Simulation summary

Ta$_3$WC$_4$ (tantalum tungsten carbide) in Pmmm, No. 47 was studied in DFT (LDA), where its volume equals 11 Å³/atom.
Within DFT-PBE, NbIr3 in Pm-3m is found to have a volume of 15 Å³/atom. As measured, it has a volume of 14.72 Å³/atom (diffraction).
Within DFT-PBEsol, LiCu$_4$PBi$_2$ in P4/mmm, No. 123 is found to have a volume of 21 Å³/atom.
Within PET-OMAD-S (machine-learned potential), Li2AuP in Cmcm is found to have a volume of 16 Å³/atom.
B1 ytterbium monotelluride was studied in DFT (r2SCAN), where its volume equals 31 Å³/atom. As measured, YbTe (Fm-3m) has a volume of 32.25 Å³/atom (diffraction).
CoAgAl$_2$ intermetallic in P4mm, No. 99 was studied in MACE-MPA-0 (machine-learned potential), where its volume equals 14 Å³/atom.
Within PET-OMat-S (machine-learned potential), NaBi$_2$ intermetallic in Fd$\bar{3}$m, No. 227 is found to have a volume of 35 Å³/atom.
PtPd intermetallic in R$\bar{3}$m, No. 166 was studied in SevenNet-0 (machine-learned potential), where its volume equals 16 Å³/atom.
Within DFT (r2SCAN), SnGe (tin germanide) in I$\bar{4}$m2, No. 119 ([110] axis strained uniaxially by +1%) is found to have a volume of 23 Å³/atom.
ZnGeSi2P4 in I-4 was studied in DFT-PBE, where its volume equals 20 Å³/atom.
TiSiC$_2$ in R3m, No. 160 ([0001] axis strained uniaxially by -2%) was studied in DFT-PBE, where its volume equals 12 Å³/atom.
In$_3$PAs$_2$ in Imm2, No. 44 was studied in DFT-PBEsol, where its volume equals 27 Å³/atom.